crystal & space group & theory & remark & computed VBM–CBM gap [eV] & measured \\
\hline
monoclinic F8 Sc2 Sr1 & No. 12 & DD-RSH-CAM with spin-orbit coupling & - & 11.95 & - \\
tetragonal Ag1 Al3 As2 Te2 & No. 115 & G0W0 with spin-orbit coupling & - & 1.84 & - \\
monoclinic B2 Co1 O6 Sr2 & No. 12 & hybrid DFT (HSE06) & - & 4.57 & band gap 3.5 eV (powder, UV-vis diffuse reflectance) \\
scheelite SrWO4 & I41/a & G0W0 with spin-orbit coupling & - & 7.01 & - \\
orthorhombic As1 In1 Se1 & No. 55 & hybrid DFT (HSE06) & - & 1.56 & - \\
TiSi2O6 & C2/c & hybrid DFT (HSE06) & - & 5.23 & - \\
tetragonal As1 Ba1 F1 Mn1 & No. 129 & DFT (r2SCAN) & - & 1.30 & - \\
rhombohedral Ca1 Sb2 Te4 & No. 166 & HSE06+D3 & - & 0.66 & - \\
rhombohedral F6 Ni1 Pb1 & No. 148 & hybrid DFT (HSE06) & - & 2.93 & - \\
Li3Pd4Sb & I4/mmm & DFT (r2SCAN) & - & 0.00 & - \\
perovskite HoGaO$_3$ & - & hybrid DFT (HSE06) & 4f levels left out & 5.92 & - \\
orthorhombic Ba1 Cu1 S3 Sc1 & No. 63 & DD-r²SCANH with spin-orbit coupling & - & 1.96 & band gap 2.06 eV (powder, diffuse reflection spectroscopy) \\